Q: What does DFT-r2SCAN give for ScSiGeTaO8 (I-4m2) (+1.6% biaxial strain in the (001) plane)?
A: The volume is 11 Å³/atom.

Q: What does MACE-MPA-0 (machine-learned potential) give for Ti3VC2P2 (P-3m1) (+3.6% uniaxial strain along [0001])?
A: The volume is 12 Å³/atom.

Task: estimate the SevenNet-0 (machine-learned potential) result for Pt₆WZn (P4/mmm).
Answer: volume 16 Å³/atom

Q: What does DFT-r2SCAN give for Li2UO4 (I4/mmm)?
A: The volume is 14 Å³/atom.
Experimentally, Li2UO4 (Pnma) has a volume of 11.73 Å³/atom (diffraction).

Task: estimate the DFT-PBEsol result for GaO₄Ta (P1).
Answer: volume 11 Å³/atom

Q: What does DFT-PBEsol give for Cs₂H₂Te (C2/c) (-1% (010) biaxial strain)?
A: The volume is 33 Å³/atom.

Q: What does MEAM (force field) give for Pt₈Ti (I4/mmm)?
A: The volume is 15 Å³/atom.
In the lab, Pt8Ti (I4/mmm) shows a volume of 14.96 Å³/atom (diffraction).

Task: estimate the DFT-r2SCAN result for Ge₂HfO₈Zr (P-42m).
Answer: volume 11 Å³/atom

Q: What does DFT-PBEsol give for La3Sb2Te (P-3m1)?
A: The volume is 33 Å³/atom.

Q: What does DFT-r2SCAN give for Mo₆Nb (R-3m) (+2.4% (0001) biaxial strain)?
A: The volume is 16 Å³/atom.

Q: What does DFT-PBEsol give for Y4Sb3Bi (P2/c)?
A: The volume is 29 Å³/atom.

Q: What does DFT-r2SCAN give for Cd₃Hg₂S₄Te (R3m)?
A: The volume is 27 Å³/atom.